Simulation summary

With DFT-r2SCAN, we obtain for Ti3Mn2Ga6 (Pmmn, no. 59) a formation energy of -0.42 eV per atom.

Calculations on Sr2ZnBiP (Cmc2_1, no. 36) with r2SCAN+rVV10 yield a formation energy of -0.96 eV per atom.

With DFT-r2SCAN, we obtain for CuCrZrS4 (P2) a formation energy of -1.17 eV per atom.

With DFT-r2SCAN, we obtain for YCu2Ge (Cmcm) a formation energy of -0.46 eV per atom.

Calculations on ordered In1.5Ga0.5Bi (Pmc2_1, no. 26) with r2SCAN+rVV10 yield a formation energy of 0.07 eV per atom.

With r2SCAN+rVV10, we obtain for Y10Sb3Te3 (P-62m, no. 189) a formation energy of -1.13 eV per atom.

With DFT-r2SCAN, we obtain for Ca2CuSi (P21/m) a formation energy of -0.37 eV per atom.

With DFT-r2SCAN, we obtain for Li3NpTi2S6 (P-1) a formation energy of -1.69 eV per atom.

Calculations on La3Pt2P4 (C2/m, no. 12) with DFT-r2SCAN yield a formation energy of -1.39 eV per atom.

With DFT-r2SCAN, we obtain for Li4EuN2 (I4_1/amd, no. 141) a formation energy of -0.59 eV per atom.

Calculations on CaCrO3 (P-1, no. 2) with r2SCAN+U yield a formation energy of -2.63 eV per atom.

Calculations on PdF2 (P21/c) with r2SCAN+rVV10 yield a formation energy of -1.35 eV per atom. As measured, PdF2 (P42/mnm) has a formation enthalpy of -495 kJ/mol (at 298 K, by solution calorimetry).

With DFT-r2SCAN, we obtain for MgAgSb (F-43m) a formation energy of -0.25 eV per atom.

Calculations on Y2NiPt (Pmc2_1, no. 26) with DFT-r2SCAN yield a formation energy of -0.87 eV per atom.

Calculations on CoTa4S8 (P63/mmc) with DFT-r2SCAN yield a formation energy of -1.18 eV per atom.

Calculations on Ba2NpVO6 (C2/m, no. 12) with r2SCAN+U yield a formation energy of -3.14 eV per atom.

Calculations on Hf2TiNi2Pd2As4 (Pm, no. 6) with DFT-r2SCAN yield a formation energy of -0.78 eV per atom.

With DFT-r2SCAN, we obtain for Ti4MnAl3 (P4/mmm, no. 123) a formation energy of -0.33 eV per atom.

With DFT-r2SCAN, we obtain for Nb6Mo5Fe (Immm, no. 71) a formation energy of -0.08 eV per atom.

With DFT-r2SCAN, we obtain for CaScGa2 (Amm2, no. 38) a formation energy of -0.54 eV per atom.

Calculations on Cs2VTe3 (Cmcm) with r2SCAN+rVV10 yield a formation energy of -0.94 eV per atom.

Calculations on Li5Ni3Co2O10 (P-1) with r2SCAN+U yield a formation energy of -1.54 eV per atom.

With r2SCAN+rVV10, we obtain for CeAg3Br7 (Cm, no. 8) a formation energy of -0.97 eV per atom.

Calculations on Ca2FePtO6 (P2_1/c, no. 14) with r2SCAN+U yield a formation energy of -2.04 eV per atom.